Computed values

| Compound | Case | Theory | Volume [Å³/atom] | lab value |
|---|---|---|---|---|
| rhombohedral WS2 | +3.6% [11-20] uniaxial strain | LDA | 17.1 | unstrained WS2 (R3m): volume = 17.74 Å³/atom (diffraction) |